Computed values

Formula	Symmetry	Case	Method	Atomic volume [Å³/atom]	lab value
CeAu2In	Fm-3m, no. 225	-	r2SCAN meta-GGA	22.6	volume = 22.28 Å³/atom (diffraction)
Mg2Ni3In	R-3m, no. 166	-	GGA-PBEsol	14.9	-
MgI2	R-3m, no. 166	-	PET-MAD-S 1.6+D3(BJ) (machine-learned potential)	33.9	MgI2 (P-3m1): volume = 34.18 Å³/atom (150 K, diffraction)
Ga6AsSb5	P3m1, no. 156	-	PET-OMAD-S (machine-learned potential)	27.5	-
1T-VSe2	P-3m1	-	r2SCAN+rVV10	20.5	-
NbV2In	P4/mmm, no. 123	-	r2SCAN+rVV10	16.3	-
Rh2PdZn3	P4/mmm, no. 123	-	PET-OMAD-S (machine-learned potential)	13.3	-
Rb2HfCl6	R-3, no. 148	-	MACE-MPA-0 (machine-learned potential)	31.8	-
ScInAlN3	P3m1	at 4 GPa	MS-B86bl	10.8	-
CuAl2	Cmcm, no. 63	-	PET-OMat-S (machine-learned potential)	14.5	CuAl2 (I4/mcm): volume = 14.96 Å³/atom (diffraction)
NbMoPt4	Pmmm, no. 47	-	GGA-PBEsol	15.2	-
Hf2Nb2N3	I4/mmm, no. 139	-	GGA-PBEsol	12.3	-
InSiTe3	P-31m, no. 162	-2.4% strain applied along the [1-100] axis	DFT-LDA	29.5	-
YCuNiP2	I-4m2	-	BLYP	16.0	-
Cd3ZnSe3Te	Pm, no. 6	-	HSE06 hybrid DFT	29.0	-
InVO4	Cmcm	-	SCAN+rVV10	13.4	volume = 13.53 Å³/atom (diffraction)
Pb2HfZrO6	Imm2	-	r2SCAN meta-GGA	15.3	-
CdZn4Se2Te3	R3m	-2% uniaxial strain along [1-100]	HSE06 hybrid DFT	27.5	-
Ta2WN3	Amm2	-	optB86b-vdW	10.6	-
TiPdSi	P6_3mc, no. 186	-	AM05	14.7	-
ordered TaMo0.5W1.5	Cmmm, no. 65	-	r2SCAN+D3(BJ)-ATM	16.3	-
ordered Sn0.25Si0.25Ge0.5	P3m1, no. 156	at 3 GPa	GGA-PBEsol	23.7	-
LuInSe2	R3m, no. 160	-	HISS	27.8	-
Au2BrI	P-421m	+1% uniaxial strain along [110]	r2SCAN+D3(BJ)	29.9	-
purple plague (AuAl2)	Fm-3m	-	EAM (force field)	19.9	volume = 18.00 Å³/atom (diffraction)
LiTaO3	P-1, no. 2	-	GGA-PBEsol	12.2	LiTaO3 (R3c): volume = 10.57 Å³/atom (293 K, diffraction)
ordered La2Se0.75S2.25	Pm, no. 6	-	r2SCAN meta-GGA	26.0	-
SrGeSe2	Cm, no. 8	-	DFT-LDA	26.3	-
ordered VSi0.75Ge0.25	R3, no. 146	-	r2SCAN meta-GGA	13.4	-
rocksaline MgMoN2	-	+0.8% strain applied along the [11-20] axis	GGA-PBEsol	9.6	unstrained MgMoN2 (P63/mmc): volume = 9.68 Å³/atom (298 K, diffraction)
Au2Ni3Sn2	R-3m, no. 166	-	DFT-LDA	15.1	-
WRh	Pmma, no. 51	-	PET-OMAD-S (machine-learned potential)	14.4	-